Task: estimate the r2SCAN+U+rVV10 result for Gd2Mo3O12 (C2/c, No. 15).
Answer: mean linear thermal expansion at 300 K in the full quasi-harmonic approximation by r2SCAN+U 7.0 10⁻⁶/K and share of the positive part of the expansion at 300 K that modes with a negative Grüneisen parameter cancel, by r2SCAN+U 5 %

Task: estimate the r2SCAN+U result for γ-Ni2SiO4.
Answer: mean linear thermal expansion at 300 K in the full quasi-harmonic approximation by r2SCAN+U 5.9 10⁻⁶/K and share of the positive part of the expansion at 300 K that modes with a negative Grüneisen parameter cancel, by r2SCAN+U 0.00 %
In the lab, it shows a linear thermal expansion coefficient of 9.7 10⁻⁶/K (single crystal, 296 to 973 K, single-crystal X-ray diffraction).

Task: estimate the r2SCAN+U result for Mg2FeF6 (P42/mnm, No. 136).
Answer: mean linear thermal expansion at 300 K in the full quasi-harmonic approximation by r2SCAN+U 9.1 10⁻⁶/K and share of the positive part of the expansion at 300 K that modes with a negative Grüneisen parameter cancel, by r2SCAN+U 12 %

Task: estimate the r2SCAN+U result for Mo2O3 (R-3c, No. 167).
Answer: mean linear thermal expansion at 300 K in the full quasi-harmonic approximation by r2SCAN+U 3.4 10⁻⁶/K and share of the positive part of the expansion at 300 K that modes with a negative Grüneisen parameter cancel, by r2SCAN+U 12 %